First-principles data

1. orthorhombic NaMgVO<sub>4</sub> (No. 63): HSE06 theoretical VBM–CBM gap 5.28 eV
2. tetragonal CsInO<sub>2</sub> (No. 129): r2SCAN mean atomic volume 20.3 Å³ per atom
3. rhombohedral AlVO<sub>3</sub> (No. 155): PBE magnetic moment per atom 0.40 Bohr magnetons per atom
4. trigonal BaNi<sub>2</sub>PtO<sub>6</sub> (No. 149), element: Ni: PBEsol+U+V (U and V by linear response) maximum atomic moment m<sub>max</sub> within PBEsol+U+V 1.68 μB
5. Cl4 Fe1 Rb1 (P2₁/m, #11): r2SCAN+U+rVV10 E<sub>form</sub> -1.50 eV atom⁻¹
6. LaOs5B4 (P2/m): PBE E<sub>form</sub> -0.18 eV atom⁻¹
7. cubic TiCo (No. 221): PBEsol E<sub>form</sub> -0.40 eV atom⁻¹ [lab value: formation enthalpy = -82.6 kJ/mol, or -0.428 eV/atom (298 K, direct synthesis calorimetry)]
8. rhombohedral RbTmO<sub>2</sub> (No. 166): r2SCAN calculated density 7.26 g/cc, energy above the convex hull of competing phases -108 meV per atom
9. hexagonal NiMnO<sub>3</sub> (No. 182): r2SCAN mean atomic volume 9.8 Å³ per atom
10. Cs2SnIrO6 (P-3m1): r2SCAN mean atomic volume 19.7 Å³ per atom
11. LaPd2Sb2 (P4/nmm): r2SCAN calculated density 8.61 g/cc, energy above the convex hull of competing phases -18 meV per atom, cohesive energy (E<sub>coh</sub>) 4.40 eV atom⁻¹, total DOS at the Fermi energy 0.35 per eV per atom
12. tetragonal LiBiS<sub>2</sub> (No. 141): HSE06 magnetic moment per atom 0.00 Bohr magnetons per atom